## HfO2 (space group Pca21)
SevenNet-l3i5+D3(BJ) (machine-learned potential) results
formation energy per atom: -3.61 eV/atom
observed: HfO2 (P21/c): formation enthalpy -1145 kJ/mol, or -3.955 eV/atom (298 K, Barin thermochemical tables)

## Al3N2As (space group Imm2)
MACE-MPA-0 (machine-learned potential) results
formation energy per atom: -0.95 eV/atom

## In5N3As2 (space group I-4m2)
PET-OMat-S (machine-learned potential) results
formation energy per atom: 0.09 eV/atom

## LiGaC (space group F-43m)
DFT-PBEsol results
remark: doubtful
formation energy per atom: 0.15 eV/atom

## CGe2Si5 (space group R3m)
DFT (LDA) results
formation energy per atom: 0.27 eV/atom

## CaSnZn2O4 (space group C2/m)
DFT-PBE results
formation energy per atom: -1.53 eV/atom

## In2NP (space group R3m)
PET-OMat-S (machine-learned potential) results
formation energy per atom: 0.07 eV/atom

## TiAgAl2 (space group P4/mmm)
SevenNet-0 (machine-learned potential) results
formation energy per atom: -0.27 eV/atom

## ordered Ta1.6Nb0.4C (space group C2/m)
WC results
remark: doubtful: it includes the strain energy of another functional's geometry
formation energy per atom: -0.64 eV/atom

## PbGe3 (space group P-4m2)
WC results
formation energy per atom: 0.18 eV/atom

## SnCSi14 (space group P-42m)
SCAN results
remark: doubtful: it includes the strain energy of another functional's geometry
formation energy per atom: 0.11 eV/atom

## NiPd (space group R-3m)
DFT (LDA) results
remark: doubtful: the k-mesh, or the interpolation on it, may be too coarse
formation energy per atom: 0.09 eV/atom

## ordered Sn2.5Ge0.5C2 (space group R3m)
DFT-PBEsol results
formation energy per atom: 0.76 eV/atom

## MgGe2SnO5 (space group P3m1)
SevenNet-0 (machine-learned potential) results
remark: doubtful: it includes the strain energy of another functional's geometry
formation energy per atom: -1.40 eV/atom

## GeYSbS4 (space group I-4m2)
PET-OMAD-S (machine-learned potential) results
formation energy per atom: -0.86 eV/atom

## WMo2N3 (space group P-3m1)
optB88-vdW results
remark: doubtful: it includes the strain energy of another functional's geometry
formation energy per atom: -0.70 eV/atom